Computed values

1. Pb3CdSn2Te6 (Amm2), -1% biaxial strain in the (100) plane: DFT-PBE (remark: doubtful) density of states within about 0.4 eV of the Fermi energy 0.111 states/eV per atom
2. Bi5SbSe2Te7 (P3m1), +1% biaxial strain in the (0001) plane, other dimensions held: DFT (LDA) (remark: doubtful: the gap is so narrow that the bands may be crossed or inverted) calculated direct band gap 0.075 eV
3. BaLi₄N₂ (I4₁/amd), under biaxial strain of +0.5% in the (110) plane: DFT-PBEsol energy difference ΔE with respect to the unstrained lattice 0.126 meV per atom, ⟨σ_∥⟩ (tension positive) 0.427 GPa
4. LiGe2C4 (Amm2): DFT-PBE density of states within about 0.2 eV of the Fermi energy 0.305 states/eV per atom
5. MnOsSn (P6₃/mmc): DFT-PBEsol mean atomic volume 15.8 Å3/atom
6. Ag₃Cu₂PdSn₂ (Pm): vdW-DF-cx density of states within about 0.2 eV of the Fermi energy 0.306 states/eV per atom
7. LaNaO₆Ti₂ (P4/mmm), uniaxially strained by +0.8% along [110]: PET-OMAD-S+D3(BJ) (machine-learned potential) mean atomic volume 11.4 Å3/atom
8. Li2PtC2 (P-3m1), +0.5% uniaxial strain along [11-20]: RPBE density of states within about 0.2 eV of the Fermi energy 0.017 states/eV per atom
9. cubic BaO₃Ti (Pm3̄m), under biaxial strain of +2.4% in the (001) plane: DFT-PBE m_h* (harmonic average over directions) 1.181 m_e, energy difference ΔE with respect to the unstrained lattice 12.95 meV per atom, ⟨σ_∥⟩ (tension positive) 6.502 GPa
10. rorisite (CaFCl) (P4/nmm), +3.6% biaxial strain in the (100) plane, other dimensions held: PET-MAD-S 1.6 (machine-learned potential) energy difference ΔE with respect to the unstrained lattice 14.49 meV per atom, ⟨σ_∥⟩ (tension positive) 3.421 GPa
11. rutile (O₂Ti), uniaxially strained by -1.6% along [001]: PET-OMat-S (machine-learned potential) mean atomic volume 10.6 Å3/atom; vs measured: unstrained O2Ti (P42/mnm): volume 10.41 Å³/atom (diffraction)
12. HfO₆Pb₂Ti (P4mm): DFT-r2SCAN (remark: doubtful) m_e* 1.03 m_e
13. C₃Mo₂Nb₂Ta₂ (C2/m), under biaxial strain of -3% in the (001) plane: DFT-PBEsol a 10.72 Å, lattice parameter b 2.989 Å, lattice constant c 7.282 Å, ρ_calc 11.32 g/cm^3, average nearest-neighbor distance 2.106 Å, min. Mo–1NN distance 2.100 Å
14. LaNaO₆Sn₂ (P4/mmm): DFT-r2SCAN mean atomic volume 13.2 Å3/atom
15. Bi₃GeSbTe₇ (P3m1): LDA (VWN) m_h* (harmonic average over directions) 0.080 m_e
16. B₂FeMn (P2₁/m): DFT-PBEsol total magnetic moment per atom 0.77 μ_B/atom; vs measured: B2FeMn (alloy, Pnma): saturation moment per atom 0.6816 μB (magnetometry)
17. MgO₄PtTi (Imma): MACE-MPA-0 (machine-learned potential) min. optical phonon freq. at Γ (imag. as negative) -174.0 cm⁻¹
18. In₃NaP₄Sr (P4̄3m), under biaxial strain of +1% in the (001) plane: PET-OMAD-S+D3(BJ) (machine-learned potential) mean atomic volume 26.5 Å3/atom
19. NbB2 (P6/mmm), at 16 GPa: PET-OMat-S (machine-learned potential) mean atomic volume 8.9 Å3/atom
20. α-NaS (P6̄2m), under biaxial strain of +1% in the (0001) plane: DFT (LDA) calculated direct band gap 1.564 eV
21. RuNiSi2 (P21): DFT-PBEsol mean atomic volume 12.0 Å3/atom
22. As₂MgPb (P3m1): DFT-PBEsol E_f -0.07 eV/atom
23. N₄Ti₃Zr (Imma): DFT-PBE density of states within about 0.4 eV of the Fermi energy 0.436 states/eV per atom, energy difference ΔE with respect to the P4/mmm ordered configuration 0.593 meV per atom
24. GaInO₃ (R3c), uniaxially strained by +3% along [0001]: DFT-r2SCAN mean atomic volume 11.2 Å3/atom; vs measured: unstrained GaInO3 (P63/mmc): volume 11.42 Å³/atom (diffraction)